Calculated properties

α-Zn2V2O7 [C2/c] was studied in GGA-PBEsol, where its atomic volume equals 13.2 Å^3/atom. In the lab, Zn2V2O7 (C2/m) shows a volume of 12.71 Å³/atom (diffraction).
barium manganese tungsten oxide (BaMnWO6) [P312] (+2% [11-20] uniaxial strain) was studied in HSE, where its lowest ω_opt(Γ) (< 0 if imaginary) equals 71.87 cm-1.
Within HSE03+SOC, intermetallic BaLa [P-3m1] (keeping the BaSr lattice) is found to have a calculated bandgap energy of 0.00 eV.
RuGe2 [Pnnm] (on the lattice of PtGe2) was studied in PBEsol+DMFT, where its largest paramagnetic-state d-shell local moment at long times equals 0.000 Bohr magnetons, its instantaneous d-shell moment (maximum over sites) equals 1.409 Bohr magnetons and its quasiparticle mass enhancement 1/Z equals 1.025.
Within HSE06+D3, YPSe4 [P-1] is found to have a calculated bandgap energy of 2.19 eV.
intermetallic TiRhCoNi [Pmmm] was studied in DFT-LDA, where its net spin moment equals 0.27 μ_B/atom.
tin silicide (SnSi3) [Cmcm] ((001) in-plane biaxial strain of -3%, no out-of-plane cell relaxation) was studied in HSE, where its DOS within ~0.2 eV of EF equals 0.058 states/eV per atom.
intermetallic CaPdAgGa [R3m] was studied in GGA-PBEsol, where its DOS within ~0.2 eV of EF equals 0.485 states/eV per atom, its average vF equals 7.202 10⁵ m/s, its polycrystalline shear modulus in the Voigt-Reuss-Hill approximation equals 24.98 GPa, its isotropic Young's modulus in the Voigt–Reuss–Hill (VRH) scheme equals 65.30 GPa, its c11 equals 131.1 GPa and its c12 equals 71.46 GPa.
Within GGA-PBEsol, Cu2GaBS4 [I-4] (+1.5% [100] uniaxial strain) is found to have an atomic volume of 16.0 Å^3/atom.
In2Al2N3As [Cmm2] (at 1.5 GPa) was studied in r²SCAN, where its a equals 6.810 Å, its b equals 7.156 Å, its lattice parameter c equals 5.000 Å, its theoretical density equals 5.458 g/cm3, its mean nearest-neighbor separation equals 2.050 Å and its minimum distance from N to its nearest neighbors equals 1.910 Å.
intermetallic TaMn [Pm-3m] was studied in PBEsol+DMFT, where its largest paramagnetic-state d-shell local moment at long times equals 0.061 Bohr magnetons, its instantaneous d-shell moment (maximum over sites) equals 1.752 Bohr magnetons and its quasiparticle mass enhancement 1/Z equals 1.167.
Ge2O3 [R-3] was studied in DFT-LDA (remark: doubtful: it includes the strain energy of another functional's geometry), where its formation energy equals -1.76 eV/atom.
Within DFT-LDA, Sc5Nb2O12 [C2/m] is found to have a calculated bandgap energy of 0.00 eV.
Within PET-MAD-S 1.6 (machine-learned potential), BeZn3SSe3 [P3m1] is found to have a lowest ω_opt(Γ) (< 0 if imaginary) of 47.68 cm-1.
Within HSE, vanadium niobium nitride (VNb4N5) [P-6m2] is found to have a calculated bandgap energy of 0.00 eV.
LuIn4GaN6 [C2/m] was studied in GGA-PBEsol (remark: without LO-TO splitting), where its highest Γ-point phonon frequency equals 600 cm-1.
Rb2OsO2F4 [C2/m] was studied in r2SCAN+D3(BJ)-ATM (remark: without LO-TO splitting), where its highest Γ-point phonon frequency equals 957 cm-1.
Within r2SCAN+D3(BJ), magnesium aluminum sulfide (MgAl2S4) [R-3m] is found to have an a of 3.672 Å, a lattice parameter c of 36.53 Å, a theoretical density of 2.412 g/cm3 and a mean nearest-neighbor separation of 2.253 Å.
cesium bromide (CsBr2) [C2/m] was studied in GGA-PBEsol, where its a equals 6.882 Å, its b equals 6.881 Å, its lattice parameter c equals 11.42 Å, its theoretical density equals 3.769 g/cm3, its mean nearest-neighbor separation equals 2.978 Å and its conventional unit-cell parameter β equals 107.5 deg.
Within r²SCAN, InAsO2 [R-3m] is found to have a lowest ω_opt(Γ) (< 0 if imaginary) of -148.8 cm-1.
Within r²SCAN, intermetallic ZrNbSn [I4/mmm] (+3% equibiaxial strain in (110)) is found to have a lowest ω_opt(Γ) (< 0 if imaginary) of 81.96 cm-1.
Within r²SCAN, Li2YInSeS3 [Pm] is found to have an electron effective mass m* of 0.42 m_0.
ruthenium zirconium nitride (Ru2ZrN) [Cmmm] was studied in LAK, where its DOS within ~0.2 eV of EF equals 0.627 states/eV per atom.
ZnSiN2 [P3m1] (-0.75% [11-20] uniaxial strain) was studied in r²SCAN, where its atomic volume equals 10.4 Å^3/atom.